First-principles data

Sr2CdAl7 (No. 115) / DFT (LDA) / volume 21.4 Å³/atom
LiO2Cl (No. 63) / DFT-PBEsol / volume 13.8 Å³/atom; vs expt.: LiO2Cl (P42/ncm): volume = 14.35 Å³/atom (293 K, diffraction)
ordered Ti0.75Zr0.25O2 (No. 111) / DFT-PBEsol / volume 10.0 Å³/atom
TaSe2 (No. 136) / SevenNet-l3i5 (machine-learned potential) / volume 23.6 Å³/atom; vs expt.: TaSe2 (P63/mmc): volume = 21.75 Å³/atom (diffraction)
C38H52N2Te2 (P-1) / rVV10 (remark: doubtful: the cell isn't fully relaxed) / volume 8.9 Å³/atom
Si5CSn4 (No. 160) / GFN1-xTB (tight binding) / volume 22.9 Å³/atom
cinnabar-type CdTe / DFT-PBEsol / volume 30.0 Å³/atom; vs expt.: CdTe (F-43m): volume = 34.01 Å³/atom (diffraction)
A15 Mo3Al, biaxial ε∥ = +2.25%, (111) plane / CHGNet 0.3.0 (machine-learned potential) / volume 15.8 Å³/atom
InSn2Sb3 (Cmcm) / PET-OMat-S (machine-learned potential) / volume 29.3 Å³/atom
Ti2TaMoCo12 (No. 42) / DFT-PBEsol / volume 11.3 Å³/atom
MnFeB8 (No. 10) / DFT-PBEsol / volume 7.1 Å³/atom
CoNi4Cu4In3 (No. 156), at 3 GPa / hybrid DFT (HSE06) (remark: doubtful) / volume 13.3 Å³/atom
CaZrSeO6 (No. 149), biaxial ε∥ = -0.8%, (11-20) plane / DFT-PBEsol / volume 12.7 Å³/atom
LiIr2AgO6 (R3), +2% uniaxial strain along [11-20] / DFT-PBEsol / volume 10.6 Å³/atom
Heusler TiPd2Al (Fm-3m) / TM / volume 14.9 Å³/atom
Ti6PtAl2 (No. 189) / MACE-MPA-0 (machine-learned potential) / volume 16.9 Å³/atom
CuGa2PS2 (No. 119), uniaxial strain ε = +1.5% along [001] / MACE-MPA-0 (machine-learned potential) / volume 19.9 Å³/atom
OsP4 (No. 20) / r2SCAN+rVV10 / volume 15.5 Å³/atom
PdAu5Cu4 (No. 65) / PET-OMat-S (machine-learned potential) / volume 15.2 Å³/atom
Mn4CdGaC2 (No. 187) / MACE-MPA-0 (machine-learned potential) / volume 11.9 Å³/atom
C3Se8 (P-1), at 1 GPa / MACE-MPA-0+D3(BJ) (machine-learned potential) / volume 22.5 Å³/atom
IrPd2Ge4 (No. 2), uniaxial strain ε = -2% along [001] / DFT (r2SCAN) / volume 16.7 Å³/atom
Y6As2SbBi3 (No. 12), at 1 GPa / PET-MAD-S 1.6 (machine-learned potential) / volume 28.3 Å³/atom
NaCaYF6 (P3) / DFT (r2SCAN) / volume 12.1 Å³/atom
hcp Ru, biaxial ε∥ = +0.8%, (0001) plane / EAM (force field) / volume 13.8 Å³/atom; vs expt.: unstrained Ru (P63/mmc): volume = 13.57 Å³/atom (diffraction)
A15 Nb3Rh / DFT-PBEsol / volume 16.6 Å³/atom; vs expt.: volume = 16.73 Å³/atom (diffraction)
WMoSSe3 (Pm), +0.8% uniaxial strain along [010] / rev-vdW-DF2 / volume 20.0 Å³/atom
Bi2SbTe3 (No. 164), uniaxial strain ε = -4.5% along [0001] / PET-OMat-S+D3(BJ) (machine-learned potential) / volume 32.6 Å³/atom
Ta5CN4 (R-3m) / DFT-PBEsol / volume 10.6 Å³/atom
Cu2PbSeS2 (No. 9) / hybrid DFT (HSE06) / volume 22.2 Å³/atom
FeRh4ZnPb2 (P4/mmm) / DFT-PBEsol / volume 15.5 Å³/atom
Ge2Si5C (No. 156), at 6 GPa / GFN1-xTB (tight binding) / volume 18.6 Å³/atom